First-principles data

- 4H-BaRhO3 [P63/mmc]: r2SCAN ρ 6.94 g/cm³, energy above the lowest-energy combination of other phases 16 meV per atom, cohesive energy per atom 5.03 eV atom⁻¹, density of states at the Fermi level 0.49 per eV per atom
- GaSb: r2SCAN volume 29 A^3/atom
- Hf27Zr26MoN54 [P-1]: r2SCAN ρ 10.48 g/cm³, energy above the lowest-energy combination of other phases 53 meV per atom, cohesive energy per atom 7.30 eV atom⁻¹, density of states at the Fermi level 0.30 per eV per atom
- SrCu4Al6 [P-6m2, hexagonal]: r2SCAN net magnetic moment μ 0.0 μB/atom
- CdBe2Se3 [Fdd2, orthorhombic]: r2SCAN+rVV10 formation energy per atom -0.8 eV atom⁻¹
- Ag2BeSnS4 [I-42m, tetragonal]: HSE06 N_v*K* for holes (HSE06) 2.5, smallest eigenvalue of the HSE06 hole effective mass tensor 0.72 m₀, largest principal hole effective mass (HSE06) 0.98 m₀, smallest HSE06-calculated vertical energy distance from the hole band to the next band near the VB edge 0.01 eV, assured hole Fermi surface complexity factor (HSE06) 2.5, assured valence-band density of states effective mass at the HSE06 level 1.59 m₀
- Sr2BiH [P4/nmm, tetragonal]: r2SCAN+rVV10 net magnetic moment μ 0.0 μB/atom
- Ag2CdGeTeS3 [Cm, monoclinic], (110) face: r2SCAN+rVV10 E_surf 0.5 J m⁻²
- Ag3BiTe3 [R-3]: r2SCAN with spin-orbit coupling energy gap at the r²SCAN level with spin–orbit interaction 0.55 eV
- LuIr2Si [I4_1/amd, tetragonal]: r2SCAN ρ 14.04 g/cm³, energy above the lowest-energy combination of other phases -21 meV per atom, cohesive energy per atom 6.88 eV atom⁻¹, density of states at the Fermi level 0.38 per eV per atom
- Ti3S [Cmcm, orthorhombic], (130) face: r2SCAN workfunction 3.8 eV
- CaLaCo4As4 [P4/mmm]: r2SCAN formation energy per atom -0.7 eV atom⁻¹
- Ba2HfO4 [I4/mmm, tetragonal]: r2SCAN+rVV10 ρ 7.42 g/cm³, energy above the lowest-energy combination of other phases -9 meV per atom, cohesive energy per atom 6.71 eV atom⁻¹
- Mo3C2 [R-3c, rhombohedral], interstitial Si: r2SCAN binding energy of a single interstitial Si atom -2.87 eV, partial atomic volume of a single added Si atom 12.6 Å^3, difference in total cell magnetic moment (with minus without one interstitial Si atom) 0.00 Bohr magnetons
- Zr2NiP2 [P6_3/mmc, hexagonal]: r2SCAN ρ 6.27 g/cm³, energy above the lowest-energy combination of other phases -45 meV per atom, cohesive energy per atom 5.98 eV atom⁻¹, density of states at the Fermi level 0.16 per eV per atom
- Tb2GeCl2 [P-3m1, trigonal]: r2SCAN+D4 (remark: 4f moments left out) net magnetic moment μ 0.0 μB/atom
- SrHg2 [P6/mmm, hexagonal], (0001) face: r2SCAN+rVV10 workfunction 3.6 eV
- InS [I4/mcm, tetragonal]: r2SCAN+rVV10 volume 25 A^3/atom; vs experiment: InS (Pnnm): volume = 23.29 Å³/atom (diffraction)
- KNa2FeO3 [Pnma, orthorhombic]: r2SCAN+U net magnetic moment μ 0.0 μB/atom
- Sc3CO2 [C2/m, monoclinic]: RPBE RPBE ΔE_ads(*N) -0.54 eV
- Na4Sn2Si3O12 [R-3c, rhombohedral], pH: 7: a Pourbaix diagram (r2SCAN, with tabulated energies of ions and oxides) Pourbaix decomposition energy at pH 7 and 1.23 V 0.16 eV atom⁻¹, proportion of atoms other than O and H forming aqueous or gaseous species at 1.23 V and pH 7 78 %, volume of O-bearing solid corrosion products normalized to the volume of material consumed (pH 7, 1.23 V) 0.3
- MgSc2O4 [Fd-3m], interstitial H: the study of a defect (r2SCAN, against HSE06's band edges) defect formation energy E_f (E_F at midgap, most favorable chemical potentials) 1.12 eV
- Mg4Nb2O9 [P-3c1]: r2SCAN, of the electrons alone, at long wavelengths optical birefringence 0.019, refractive index 1.949
- LaB2O4F [Pbca, orthorhombic], neutral B vacancy, B-rich chemical potentials: r2SCAN E_f 8.9 eV